r2SCAN predicts that a (001)-oriented surface of V3Ru2Au2 (I4/mmm) (remark: on (001), next to Au) has a r²SCAN barrier height E_b for dissociative chemisorption of gaseous H2O of 1.35 eV, a r2SCAN activation energy for dissociation of adsorbed H2O of 1.58 eV, a transition-state energy E_TS for dissociative adsorption of H2O (r²SCAN) of 1.35 eV and an adsorption energy ΔE_ads of H2O dissociated into neighboring fragments, calculated with r2SCAN of 0.89 eV.

r2SCAN gives KBaScWO6 (P4/nmm) an E_f of -3.01 eV per atom.

Experimentally, GeS (Pnma) has a band gap of 1.69 eV (orthorhombic layered, 80 K, optical absorption). HSE06 predicts that orthorhombic GeS (Pnma) has a calculated energy gap of 1.69 eV.

r2SCAN gives Co2NiSi6 (P-3m1) a shear modulus of 86 GPa and a modulus of elasticity in tension of 225 GPa.

r²SCAN+rVV10 predicts that K2Ti3Sb2Te2 (P-3m1) (orbitals: K Sb Te Ti) has a Ti-d fraction of N(E_F) for the isolated layer of 65 %.

r²SCAN+rVV10 gives a (0001)-oriented surface of CaIn(OH)S2 (R-3m) an ionization potential (semilocal DFT) of 7.28 eV and an EA (semi-local DFT) of 4.98 eV.

r2SCAN predicts that BaSc2Se4 (Cmcm) has a bulk modulus K of 60 GPa.

r²SCAN+U predicts that Ba2NiNbO6 (Fm-3m) has an E_f of -2.69 eV per atom.

r²SCAN+rVV10 predicts that BaSn2P2 (R-3m) has a volume of 27.4 Å^3/atom.

a fit to the RPA's screening (on r²SCAN's bands) gives LuNb3O6 (P6_322) an inverse screening length of 1.41 Å⁻¹.

r²SCAN+rVV10 gives NiAsSe (Pmn2_1) an E_f of -0.34 eV per atom.

r2SCAN gives SrBe4O5 (Pmn21) a bulk modulus K of 123 GPa.